Simulation summary

In6Ga4P6SbAs3 (space group Pm) | PBE | mass density 4.782 g/cm3 | mean distance to the closest neighbouring atom 2.524 Å | lattice parameter along the a axis 7.260 Å | lattice constant b 4.189 Å | cell length c 17.30 Å | interaxial angle β in the conventional cell 98.02 °
NaLiMgC2O6 (space group R3) | SevenNet-0 (machine-learned potential) | Debye temperature from elastic wave velocities 487.8 K
NiAs-type RhBi (space group P6_3/mmc), (10-10) slab, 10.9 Å thin film | PBE | mean distance to the closest neighbouring atom 2.734 Å | slab thickness between the outermost nuclei 9.436 Å | minimum distance between any two atoms 2.690 Å
Cu2Zn (space group C2/m), (100) surface, 3.9 Å film | PBE | electron work function 4.0 eV
SnSeS, isolated sheet | MACE-MPA-0 (machine-learned potential) (remark: doubtful: the cell and its end members may not have kept one structure) | E_mix (reference: SnSe2 and SnS2 sheets of the same type) 0.233 meV/atom
SnPbSi2Ge4 (space group I-4) | LAK | V/N 27 Å^3/atom
Mg2Cd (space group Cmcm) | PBE+D3(BJ) (remark: doubtful) | N(E) within ~0.4 eV of EF 0.284 states/eV per atom
PdNiGe (space group Pmn21) | r2SCAN | N(E) within ~0.4 eV of EF 0.370 states/eV per atom
HfSiO4 (space group F-43m) | vdW-DF-cx (remark: doubtful: it includes the strain energy of another functional's geometry) | formation energy per atom -3.0 eV atom⁻¹; vs lab value: HfSiO4 (I41/amd): formation enthalpy = -2050 kJ/mol (powder, 298 K, drop solution calorimetry)
Fe3Co2Ni (space group Cmmm), neutral Co vacancy, 24-atom cell, from the pure elements | PBE | defect formation enthalpy ΔHf 1.4 eV
GaAlO3 (space group R3c), (11-20) slab, 4.9 Å thin film | LDA | specific surface energy 2.0 J m⁻²
HfZrTiN3 (space group P3m1), V_Zr^× center, 24-atom simulation cell | PBE | N(E) within ~0.4 eV of EF 0.316 states/eV per atom